[PBE] (110)-oriented B2 AlRu surface, slab thickness = 6.3 Å: D(E) averaged from about 0.2 eV below to about 0.2 eV above E_F = 0.934 states/eV per atom
[PBE] SnCoO2 (R-3m, no. 166): D(E) averaged from about 0.4 eV below to about 0.4 eV above E_F = 0.296 states/eV per atom
[PBE] LaSi2NbO8 (I-4m2), (100) surface, 10.3 Å film: electron affinity χ = 4.4 eV
[HSE06@PBE] Al2PAs (R3m, no. 160), neutral As_Al (next to 1 As and 3 P), cell size N_atoms = 28 (remark: doubtful): calculated largest spacing between adjacent energy levels near the Fermi level = 0.922 eV
[PBEsol] Nb2CSn MAX phase (P63/mmc, no. 194), neutral V_C, vs. pure elements, 32 atoms/cell: energy of formation = 2.2 eV
[PBE+D3(BJ)] W2MoS6 (Cm), sheet, 2 layers: cleavage energy E_cl = 0.6 J m-2
[r2SCAN] wollastonite (calcium metasilicate) (P-1, no. 2), neutral V_O (site 1 of 9), cell size N_atoms = 30: calculated largest spacing between adjacent energy levels near the Fermi level = 4.831 eV, calculated E_LUMO − E_HOMO = 4.831 eV
[HSEsol] PbGeAs2 (Cm, no. 8), isolated sheet, 2 ML: calculated minimum direct energy gap = 0.691 eV
[HSE06@PBE] Zn5S3SeTe (Imm2): calculated largest spacing between adjacent energy levels near the Fermi level = 1.949 eV, calculated E_LUMO − E_HOMO = 1.949 eV
[rVV10] CdSn5O6 (Pmm2), sheet, 1 layer: cleavage energy E_cl = 0.5 J m-2
[r2SCAN+rVV10] Ti2BC (P21/m, no. 11): calculated energy gap = 0.0 eV
[PBEsol] cubic Laves phase ZrMn2, neutral V_Mn, cell size N_atoms = 24: D(E) averaged from about 0.4 eV below to about 0.4 eV above E_F = 1.321 states/eV per atom, spin polarization P close to the Fermi level = 12.46 %, net magnetic moment of the simulation cell (spin only) = 6.484 Bohr magnetons, highest spin magnetic moment among all atomic sites = 0.749 Bohr magnetons
[non-SCC DFTB+LJ (tight binding)] boron nitride (P-6m2, no. 187), isolated sheet, 3 ML: harmonic mean of the directional hole effective masses = 0.644 m₀
[PBE] SrAuBi (P63/mmc, no. 194): volume = 31 Å^3/atom [observed: volume 28.80 Å³/atom (diffraction)]
[revPBE] ScCoSn (Fmmm), Ni substituting for Co, 12.5% Ni: D(E) averaged from about 0.4 eV below to about 0.4 eV above E_F = 0.957 states/eV per atom, spin polarization P close to the Fermi level = 10.72 %, net magnetic moment of the simulation cell (spin only) = 1.483 Bohr magnetons, highest spin magnetic moment among all atomic sites = 0.172 Bohr magnetons
[LAK] LaSi2TaO8 (I-4m2, no. 119), neutral V_La, vs. pure elements, 48 atoms/cell (remark: doubtful: it includes the strain energy of another functional's geometry): energy of formation = 15.2 eV
[PBEsol] AuAg4In3 (P-6m2, no. 187), Mg_In (next to 12 In), substitution level 1/12 (remark: doubtful): D(E) averaged from about 0.4 eV below to about 0.4 eV above E_F = 0.300 states/eV per atom
[PBEsol] (100)-oriented HfZrSiGe surface (Pmn21, no. 31), slab thickness = 7.6 Å: mean NN distance = 2.576 Å, film thickness (nucleus to nucleus) = 5.973 Å, minimum atomic pair distance r_min = 2.474 Å
[SevenNet-l3i5 (machine-learned potential)] cobalt(II) selenide (P63/mmc, no. 194): volume = 15 Å^3/atom [observed: volume 15.12 Å³/atom (diffraction)]
[r2SCAN] tungsten trioxide (Cmcm, no. 63), neutral H_i, vs. pure elements, 32 atoms/cell: energy of formation = 2.4 eV
[MACE-MPA-0 (machine-learned potential)] YCu2 (Imma, no. 74), neutral V_Cu, 24-atom simulation cell, Y-rich chemical potentials: energy of formation = 0.6 eV
[WC] (010)-oriented WVO4 surface (Cmmm, no. 65), slab thickness = 3.4 Å (remark: doubtful: it includes the strain energy of another functional's geometry): E_surf = 1.0 J m-2
[r2SCAN] Ga3AlAs3Sb (Amm2, no. 38), Cd_Al, substitution level 1/4: ΔE_sub = 1.0 eV
[PBEsol] (11-20)-oriented TiWN surface (P3m1, no. 156), slab thickness = 6.0 Å: D(E) averaged from about 0.2 eV below to about 0.2 eV above E_F = 0.691 states/eV per atom
[PBE] (100)-oriented TiNbO4 surface (Cmmm, no. 65), slab thickness = 9.9 Å: E_vac − E_F = 4.9 eV
[RPBE] Cu4Zn (I4/m) (remark: doubtful: it includes the strain energy of another functional's geometry): formation energy = 0.0 eV/atom
[PET-MAD-S 1.6 (machine-learned potential)] atokite (Pd3Sn): volume = 16 Å^3/atom [observed: volume 15.71 Å³/atom (diffraction)]
[RPBE+D3] Ga2AlAs3 (P3m1, no. 156), neutral V_Al, vs. pure elements, 24 atoms/cell (remark: doubtful: it includes the strain energy of another functional's geometry): energy of formation = 3.6 eV
[PBEsol] MoPtNi (Imm2), neutral Pt-on-Ni antisite, 27-atom cell, from the pure elements: energy of formation = -0.2 eV
[HSE06] ScCu3In2O6 (C2/m, no. 12): calculated energy gap = 2.4 eV
[PBE] FePtSi2 (P21), (001) surface, 14.0 Å film (remark: doubtful): E_vac − E_F = 5.0 eV
[optB88-vdW] TaNbWSe6 (Cm, no. 8) (remark: doubtful: it includes the strain energy of another functional's geometry): formation energy = -0.7 eV/atom